First-principles data

BaZnSi3 (space group I4mm) was studied in DFT-r2SCAN, where its atomic volume equals 20.6 Å³/atom. 2H-WSe2 (-1% [11-20] uniaxial strain) was studied in MACE-MPA-0+D3(BJ) (machine-learned potential), where its atomic volume equals 20.5 Å³/atom. When unstrained WSe2 (P63/mmc) is measured, the volume is 20.15 Å³/atom (diffraction). Within rVV10, In3Ga5Se5S3 (space group P3m1) (at 2 GPa) is found to have an atomic volume of 24.8 Å³/atom. Within DFT-r2SCAN, Y3Au2Ga (space group P4/mmm) (+0.75% [100] uniaxial strain) is found to have an atomic volume of 23.0 Å³/atom. ZrPd5 (space group Cmmm) was studied in EAM (force field), where its atomic volume equals 16.3 Å³/atom. Within AM05, BaSiCl4F2 (space group I4/mmm) is found to have an atomic volume of 29.6 Å³/atom. BaSrCa2O2Se2 (space group P3m1) was studied in DFT-r2SCAN, where its atomic volume equals 26.3 Å³/atom. Within DFT-PBEsol, Zr2Hf3TiO2 (space group Imm2) is found to have an atomic volume of 16.3 Å³/atom. Within DFT-r2SCAN, Ba2YAg5S6 (space group C2/m) (ε_biax = -0.5% in the (010) plane) is found to have an atomic volume of 23.1 Å³/atom. Within PET-MAD-S 1.6+D3(BJ) (machine-learned potential), Mo4S7Se (space group Cm) is found to have an atomic volume of 18.2 Å³/atom. Within DFT-PBEsol, SnGe5S2Te4 (space group Cm) is found to have an atomic volume of 24.8 Å³/atom. Within DFT-r2SCAN, Li2BaTe2 (space group P-3m1) is found to have an atomic volume of 31.5 Å³/atom.